Calculated properties

GGA-PBE predicts that CaBi2SnO6 (space group R-3) (remark: without LO-TO splitting) has an ω_max(Γ) of 589 cm-1.

rVV10 gives ZnSiN2 (space group P-6m2) (remark: without LO-TO splitting) an ω_max(Γ) of 680 cm-1.

PET-MAD-S 1.6 (machine-learned potential) predicts that Ga2MgGeN4 (space group Pmm2) (remark: without LO-TO splitting) has an ω_max(Γ) of 775 cm-1.

SevenNet-l3i5 (machine-learned potential) gives SnSiO4 (space group Cmmm) (+0.5% biaxial strain in the (010) plane) (remark: without LO-TO splitting) an ω_max(Γ) of 792 cm-1.

GGA-PBE gives GaCsBrF2 (space group Imm2) (remark: without LO-TO splitting) an ω_max(Γ) of 581 cm-1.

Experiment gives InS (Pnnm) a highest zone-centre phonon of 317.6 cm⁻¹ (single crystal, 300 K, Raman scattering). PET-MAD-S 1.6+D3(BJ) (machine-learned potential) gives InS (space group R3m) (remark: without LO-TO splitting) an ω_max(Γ) of 304 cm-1.

PET-OMAD-S (machine-learned potential) predicts that La3Ge2N3O4 (space group Immm) (remark: without LO-TO splitting) has an ω_max(Γ) of 817 cm-1.

GGA-PBEsol predicts that CdSnPBi (space group R3m) (remark: without LO-TO splitting) has an ω_max(Γ) of 298 cm-1.

MACE-MPA-0+D3(BJ) (machine-learned potential) predicts that CrIn2O6 (space group P-31m) (+3% uniaxial strain along [0001], other dimensions held) (remark: without LO-TO splitting) has an ω_max(Γ) of 556 cm-1.

revPBE+D3(BJ) predicts that 1T-SnSe2 (space group P-3m1) (+2.25% uniaxial strain along [11-20]) (remark: without LO-TO splitting) has an ω_max(Γ) of 236 cm-1.

GGA-PBE gives TaSiGe2 (space group P-4m2) (remark: without LO-TO splitting) an ω_max(Γ) of 309 cm-1.

GGA-PBE gives a free-standing 2D crystal of SnNBr (remark: without LO-TO splitting) an ω_max(Γ) of 712 cm-1.

Stillinger-Weber (force field) predicts that ZnHgCd3S5 (space group Cm) (remark: without LO-TO splitting) has an ω_max(Γ) of 431 cm-1.

EAM (force field) gives hcp Ru (space group P63/mmc) (+0.75% biaxial strain in the (0001) plane) (remark: without LO-TO splitting) an ω_max(Γ) of 328 cm-1.

GFN1-xTB (tight binding) predicts that Co3RhSi4 (space group R3) (remark: without LO-TO splitting) has an ω_max(Γ) of 391 cm-1.

r2SCAN+D3(BJ)-ATM gives Al4Se3S (space group P3m1) (+1% uniaxial strain along [11-20]) (remark: without LO-TO splitting) an ω_max(Γ) of 471 cm-1.

DFT-LDA predicts that PbGe (space group F-43m) (remark: without LO-TO splitting) has an ω_max(Γ) of 189 cm-1.

GFN1-xTB (tight binding) predicts that LiMo3Se6 (space group P-3m1) (remark: doubtful: it relaxed to a cell whose proportions differ from the given one's by over 8%; without LO-TO splitting) has an ω_max(Γ) of 342 cm-1.

PET-OMat-S (machine-learned potential) predicts that ZrCo6Ge4Si2 (space group P-6m2) (remark: without LO-TO splitting) has an ω_max(Γ) of 407 cm-1.

Stillinger-Weber (force field) gives Zn3HgS3Se (space group P3m1) (remark: without LO-TO splitting) an ω_max(Γ) of 454 cm-1.

PET-OMat-S (machine-learned potential) gives NiCuCl4 (space group Cmmm) (remark: doubtful: it relaxed to a cell whose proportions differ from the given one's by over 8%; without LO-TO splitting) an ω_max(Γ) of 293 cm-1.

PET-OMAD-S (machine-learned potential) predicts that Cd4ZnAuLi2 (space group R3m) (remark: without LO-TO splitting) has an ω_max(Γ) of 346 cm-1.

rev-vdW-DF2 predicts that WSeTe (space group P-3m1) (+2% biaxial strain in the (0001) plane) (remark: without LO-TO splitting) has an ω_max(Γ) of 269 cm-1.

MACE-MPA-0 (machine-learned potential) predicts that Ta2Si3C5 (space group P3m1) (remark: without LO-TO splitting) has an ω_max(Γ) of 776 cm-1.